compound & space group & theory & atomic volume [Å^3/atom] & measured \\
\hline
NiAl4 & I4/m & EAM (force field) & 14 & - \\
Sn3S5Se & Cm & PBE+D3(BJ) & 23 & - \\
β-Ga2O3 & C2/m & PET-OMat-S (machine-learned potential) & 11 & volume = 10.44 Å³/atom (273 K, diffraction) \\
Cd4HgTe3Se2 & Imm2 & DFT-r2SCAN & 33 & - \\